Q: What does WC give for HfRePtSe6 (hafnium rhenium platinum selenide) (P3m1, #156)?
A: The calculated band gap is 0.0 eV.

Task: estimate the r2SCAN result for intermetallic MnIr2 (Cmmm, #65) ([010] axis strained by +3.6%, remaining dimensions unchanged).
Answer: calculated band gap 0.0 eV

Task: estimate the HISS+SOC result for intermetallic Zr2PtPdAl2 (P-6m2, #187).
Answer: calculated band gap 0.0 eV

Q: What does B1WC give for spinel ZnGa2O4 (Fd-3m) (+1.5% uniaxial strain along [110])?
A: The calculated band gap is 4.0 eV.

Task: estimate the HSE06 result for Mg2SeTe (P4/mmm, #123).
Answer: calculated band gap 1.4 eV

Task: estimate the HSE06 result for SrSc2O4 (strontium scandium oxide) (Pnma, #62).
Answer: calculated band gap 5.2 eV

Task: estimate the optB86b-vdW result for intermetallic Ta4Co3 (P6/mmm, #191).
Answer: calculated band gap 0.0 eV

Task: estimate the evGW0@r2SCAN result for Hg2Pb3Se3Te2 (Cm, #8) (cell parameters taken from Cd3Hg2Se3Te2).
Answer: calculated band gap 0.9 eV

Q: What does TPSS give for Ba2LaZrO6 (barium lanthanum zirconium oxide) (C2/m, #12) ([010] axis strained by -2.4%, remaining dimensions unchanged)?
A: The calculated band gap is 0.0 eV.

Q: What does HSE06 give for LaTiBiO6 (lanthanum titanium bismuth oxide) (P312, #149)?
A: The calculated band gap is 3.4 eV.

Task: estimate the PBEsol+D3(BJ) result for MgIn2SnAs4 (magnesium indium tin arsenide) (I-42m, #121) (under an applied pressure of 0.5 GPa).
Answer: calculated band gap 0.3 eV

Q: What does HSE06 give for Au2AgTeSe3Br (Cm, #8) (remark: doubtful: it relaxed to a cell whose proportions differ from the given one's by over 8%)?
A: The calculated band gap is 1.7 eV.

Task: estimate the HSE06 result for W3MoC4 (tungsten molybdenum carbide) (Cmm2, #35).
Answer: calculated band gap 0.0 eV

Task: estimate the LDA result for stannite CdCu2SiTe4 (+1.5% (001) biaxial strain).
Answer: calculated band gap 0.2 eV

Q: What does PBEsol give for Li2SrTiO4 (I-42m) (on the lattice of Li2BaTiO4)?
A: The calculated band gap is 4.6 eV.

In experiments on Ta2O5 (phase not stated) at ambient pressure, the band gap is 4.1 eV (approximate value).
Q: What does BLYP give for Ta2O5 (tantalum oxide) (Pmmn, #59) (under an applied pressure of 20 GPa)?
A: The calculated band gap is 2.5 eV.

In experiments on MoO3 (Pnma), the optical gap is 3.05 eV.
Q: What does LDA give for MoO3 (molybdenum oxide) (Pnna, #52)?
A: The calculated band gap is 1.3 eV.

Q: What does HSE06 give for Sc2CaSrP2O2 (Pm, #6)?
A: The calculated band gap is 2.4 eV.

Q: What does vdW-DF-cx give for ZnMgGe2O6 (C2/c, #15)?
A: The calculated band gap is 2.5 eV.

Q: What does HSE06 give for InGa2Al3Sb6 (indium gallium aluminum antimonide) (P3m1, #156)?
A: The calculated band gap is 0.8 eV.

Q: What does HSE06 give for SrZn2SnSi (strontium zinc tin silicide) (I4mm, #107) (cell parameters taken from SrZn2GaSi)?
A: The calculated band gap is 0.0 eV.

Experiment gives ZnSnP2 (I-42d) a band gap of 1.66 eV.
Task: estimate the GW (G0W0@HSE06) result for ZnSnP2 (zinc tin phosphide) (P-4m2, #115).
Answer: calculated band gap 1.5 eV

Q: What does rSCAN give for SrPbCl4 (strontium lead chloride) (P4/mmm, #123) (cell parameters taken from BaPbCl4)?
A: The calculated band gap is 3.7 eV.

Task: estimate the HSEsol result for ZrSi2Ge (I4/mmm, #139).
Answer: calculated band gap 0.0 eV

Task: estimate the HISS+SOC result for W2Mo2Ru3Pt (Cmm2).
Answer: calculated band gap 0.0 eV

Q: What does HISS give for Au4Ca2Ba2As3P (Cm, #8)?
A: The calculated band gap is 0.0 eV.

Task: estimate the HISS result for TaVCSe2 (P3m1).
Answer: calculated band gap 0.0 eV

Experiment gives InYO3 (P63cm) at ambient pressure a band gap of 3.8 eV (powder, diffuse reflectance edge).
Task: estimate the HISS+SOC result for orthorhombic perovskite InYO3 (under an applied pressure of 6 GPa).
Answer: calculated band gap 5.6 eV

Q: What does LC-ωPBE give for C5N4 (R3c)?
A: The calculated band gap is 13.7 eV.

Task: estimate the HSEsol result for intermetallic ZrPtAl (P-62m, #189).
Answer: calculated band gap 0.0 eV

Q: What does HISS give for GaIn4P4As (I-4m2, #119) (under an applied pressure of 1 GPa)?
A: The calculated band gap is 1.8 eV.

Q: What does WC give for LaTaO4 (lanthanum tantalum oxide) (I41/amd, #141) (cell parameters taken from LaVO4)?
A: The calculated band gap is 4.8 eV.